| formula | space group | case | method | remark | WF [eV] | observed |
|---|---|---|---|---|---|---|
| CoSO | P3m1 | sheet, 1 layer | PBE+D3(BJ) | doubtful | 5.4 | - |
| nickel trialuminide | C2/m | (010) facet, slab thickness = 6.9 Å | r²SCAN | - | 4.3 | - |
| HfZrC$_{2}$ | R$\bar{3}$m | (10$\bar{1}$0) facet, slab thickness = 5.7 Å | GGA-PBE | - | 4.0 | - |
| TiMoN$_{2}$ | P$\bar{3}$m1 | (10$\bar{1}$0) facet, slab thickness = 9.9 Å | GGA-PBEsol | - | 4.4 | - |
| Cu | Fm-3m | (001) surface, 8.9 Å film | PW91 | - | 4.3 | work function = 4.6 eV (single crystal, (001) face) |
| PtNiGe2 | Pmn21 | (010) surface, 5.6 Å film | PW91 | - | 4.6 | - |
| 4H-Ag | P63/mmc | (0001) surface, 11.7 Å film | GGA-PBEsol | doubtful: the k-mesh, or the interpolation on it, may be too coarse | 4.6 | Ag (phase not stated): work function = 4.26 eV (relatively uncertain value, photoemission) |
| D022-TiGa$_{3}$ | - | (100) facet, slab thickness = 7.6 Å | GGA-PBE | - | 4.4 | - |
| TiCoSi | Pnma | (010) facet, slab thickness = 3.7 Å | GGA-PBEsol | - | 4.5 | - |
| rutile vanadium(IV) oxide | - | (100) facet, slab thickness = 6.8 Å | GGA-PBEsol | - | 5.7 | VO2 (P21/c): work function = 4.81 eV |
| W$_{2}$MoSi$_{6}$ | - | (100)-oriented film, ~12 Å slab cut parallel to {112} of the tetragonal parent structure, with Al occupying the outermost Si sites | GGA-PBEsol | - | 4.6 | - |
| Au$_{5}$Ag | C2/m | (110) facet, slab thickness = 5.4 Å | r²SCAN | - | 4.9 | - |
| WMoS$_{3}$Se | - | Sc-on-Mo substitution in a sheet, 25% Sc doping | WC | doubtful | 5.8 | - |
| Fe$_{2}$SSe | P4mm | free-standing 2D crystal, 2L | LDA | doubtful | 5.1 | - |
| iridium ditelluride | C2/m | (010) facet, slab thickness = 8.0 Å | GGA-PBE | - | 4.8 | IrTe2 (P-3m1): work function = 5.3 eV (single crystal, (001) face, 298 K, photoemission secondary-electron edge) |
| elemental lead | - | (0001)-oriented film, thickness ≈ 12 Å, In substituted for the outermost Pb | PW91 | - | 4.1 | - |
| HfMoN2 | P-6m2 | (11-20) surface, 4.5 Å film | GGA-PBEsol | - | 3.8 | - |
| orthorhombic indium(II) sulfide | - | (010) facet, slab thickness = 16.0 Å | GGA-PBEsol | - | 4.4 | - |
| ZrNbN$_{2}$ | P$\bar{6}$m2 | (11$\bar{2}$0) facet, slab thickness = 4.6 Å | GGA-PBE | - | 3.7 | - |
| PtNiSi$_{2}$ | Pmn2$_{1}$ | (100) facet, slab thickness = 5.3 Å | GGA-PBE | - | 4.7 | - |
| FeB-type HfSi | Pnma | (001) surface, 7.8 Å film | GGA-PBEsol | - | 4.1 | - |
| Ru$_{2}$HgSi | P4/mmm | (110) facet, slab thickness = 4.1 Å | GGA-PBEsol | - | 4.7 | - |
| Ni$_{4}$GeSi | - | (010)-oriented film, approximately 10 Å thick, indexed in the ordered unit cell, with Pt on the outermost Ge sites | GGA-PBE | - | 4.4 | - |
| MgCd$_{3}$ | - | (111)-oriented film, ca. 10 Å thick | GGA-PBE | - | 3.9 | - |
| D019 MoRh$_{3}$ | - | (0001) facet, slab thickness = 8.7 Å | GGA-PBE | - | 5.1 | - |
| NaTl | Fd-3m | (001) surface, 7.5 Å film | GGA-PBE | - | 2.6 | - |
| boron monoarsenide | - | (110)-oriented film, thickness ≈ 14 Å, Sb substituted for the outermost As | GGA-PBEsol | - | 4.4 | - |
| SnCuO$_{2}$ | P4mm | free-standing 2D crystal, 1 layer thick | PBE+D3(BJ) | doubtful: the k-mesh, or the interpolation on it, may be too coarse | 5.1 | - |
| CrFe$_{2}$ | - | (10$\bar{1}$0)-oriented film, ~10 Å slab cut parallel to the {211} planes of the cubic parent structure | GGA-PBE | doubtful | 4.1 | - |
| YRu$_{2}$P$_{2}$ | I4/mmm | (100) facet, slab thickness = 8.0 Å | AM05 | - | 3.9 | - |
| GaAsP$_{2}$ | Cm | free-standing 2D crystal, 2L | optB88-vdW | doubtful | 5.8 | - |
| BaZn2Sn2 | P4/nmm | (100) surface, 9.5 Å film | GGA-PBEsol | - | 3.6 | - |